DFT results

formula	symmetry	system	theory	remark	result	lab value
Cd2 Hg2 S3 Se1	P4/mmm	-	MACE-MPA-0 (machine-learned potential)	-	formation energy -0.24 eV atom⁻¹	-
Al1 Nb2 Pt4 Ti1	R-3m	-	DFT (r2SCAN)	-	formation energy -0.71 eV atom⁻¹	-
thortveitite (scandium disilicate)	C2/m	-	HSE06+BSE	-	electron–hole binding energy of the lowest direct excitonic state 1.147 eV; energy of the first bright exciton 5.819 eV; BSE refractive index at 589 nm 1.877	refractive index = 1.803 (at 589 nm, greatest principal value)
In3Al2Sb5	C2/m	-	DFT (r2SCAN)	-	crystal density 6.351 g/cm^3; mean NN distance 2.911 angstrom; lattice parameter a 13.92 angstrom; b 4.183 angstrom; unit-cell edge length c 10.45 angstrom; lattice parameter β (conventional cell) 120.0 degrees	-
Cu2 Na1 Te4 V1	P-42m	-	DFT-PBEsol	-	formation energy -0.25 eV atom⁻¹	-
Ge1 Sn3 Te4	P2/c	+1.5% [001] uniaxial strain	hybrid DFT (HSE06)	-	calculated E_g^dir 0.417 eV; optical transition energy (median) 1.799 eV	-
anti-rutile dititanium nitride	-	ε = -4.5% along [001], all other strain components zero	PET-OMat-S (machine-learned potential)	-	strain energy 33.85 meV atom⁻¹; uniaxial stress (+ tensile, − compressive) -20.56 GPa	-
Ga3 Nb4	P6/mmm	+0.5% [1-100] uniaxial strain	PET-OMAD-S (machine-learned potential)	-	volume 16.2 Å^3/atom	-
Ca3WO6	P21/c	-1.2% uniaxial strain along [100]	MS2	doubtful	hole eff. mass (directional harmonic avg.) 4.461 m0	-
BaSrTl4Se4	P2/m	-	rVV10	-	volume 33.6 Å^3/atom	-
Ga1 In3 Lu4	P4/mmm	-	DFT (r2SCAN)	-	volume 23.7 Å^3/atom	-
indium (In)	P6_3/mmc	-	DFT (r2SCAN)	-	crystal density 7.233 g/cm^3; mean NN distance 3.299 angstrom; lattice parameter a 3.299 angstrom; unit-cell edge length c 11.19 angstrom; mean distance d_avg of the 12 nearest atoms from the In site 3.341 angstrom	In (distorted fcc, I4/mmm): density = 7.3 g/cm³
Mn1 S4 Zr2	Fd-3m	ferromagnetic (001) planes stacked antiferromagnetically	hybrid DFT (HSE06)	doubtful: it includes the strain energy of another functional's geometry	E − E_FM (FM-initialized reference) 13.21 meV per Mn atom	-
Mo3 S1 Se5	Cm	(001) in-plane biaxial strain of +1.5%	rev-vdW-DF2	-	calculated E_g^dir 1.420 eV	-
Be1 Cd6 S3 Te4	R3m	at a pressure of 2 GPa	DFT-PBEsol	doubtful: the gap is so narrow that the bands may be crossed or inverted	calculated E_g^dir 0.071 eV	-
As1 Bi1 Li6	P-6m2	-	DFT (r2SCAN)	-	bulk modulus B_0 31 GPa	-
Ge2S3H2	R-3	-	evGW@r2SCAN	-	calculated E_g^dir 5.346 eV	-
Zr4Fe2Pt2SbAs3	C2	-4.5% biaxial strain in the (100) plane	B3PW91	-	calculated E_g^dir 2.288 eV	-
Rh1 Sn2	Cmce	+1% [100] uniaxial strain	PET-MAD-S 1.6 (machine-learned potential)	-	volume 20.5 Å^3/atom	unstrained Rh1 Sn2 (I4/mcm): volume = 19.25 Å³/atom (diffraction)
Ba1 Nb1 Sb2	R-3m	-	DFT (LDA)	-	calculated band gap 0.00 eV	-
Gd1 N1 Sc2 Zn1	P4/mmm	at a pressure of 10 GPa	TM	-	volume 17.1 Å^3/atom	-
Cd2 S1 Te4 Zn3	R3m	[1-100]–[11-20] shear strain: +2.25%	DFT (r2SCAN)	-	calculated band gap 0.54 eV	-
Ta2MoSi2	P4/mbm	-	BEEF-vdW	-	formation energy -0.48 eV atom⁻¹	-
Al1 In2 P1 Sb2	F222	-	hybrid DFT (HSE06)	-	density of states N(E) averaged over approximately E_F ± 0.2 eV 0.321 states/eV per atom	-
Ru5Pt2Si2Ge2	P3m1	at 10 GPa	MS0	-	density of states N(E) averaged over approximately E_F ± 0.4 eV 0.610 states/eV per atom	-
Bi2 O6 Te1	Aea2	-	DFT-PBEsol	-	volume 13.5 Å^3/atom	-
C1 Ta1 Ti2	P6_3/mmc	at a pressure of 20 GPa	hybrid DFT (HSE06)	-	density of states N(E) averaged over approximately E_F ± 0.2 eV 0.589 states/eV per atom	-
Co6Ge5Al	Cmmm	-	DFT (r2SCAN)	-	volume 11.9 Å^3/atom	-
87R-silicon carbide	-	under biaxial strain of +2.4% in the (11-20) plane, other dimensions fixed	Tersoff (force field)	-	strain energy 20.49 meV atom⁻¹; mean in-plane stress σ_∥ (positive = tensile) 12.88 GPa	-
Co3 Ni2 Pd1	P2/m	-	hybrid DFT (HSE06)	-	calculated band gap 0.00 eV	-
Co2 Mn1 Sn1	Fm-3m	(111) in-plane biaxial strain of +1.5%	MACE-MPA-0 (machine-learned potential)	-	strain energy 6.654 meV atom⁻¹; mean in-plane stress σ_∥ (positive = tensile) 5.154 GPa	-
Li4IrAuIn2	P-6m2	-	DFT-PBEsol	-	formation energy -0.25 eV atom⁻¹	-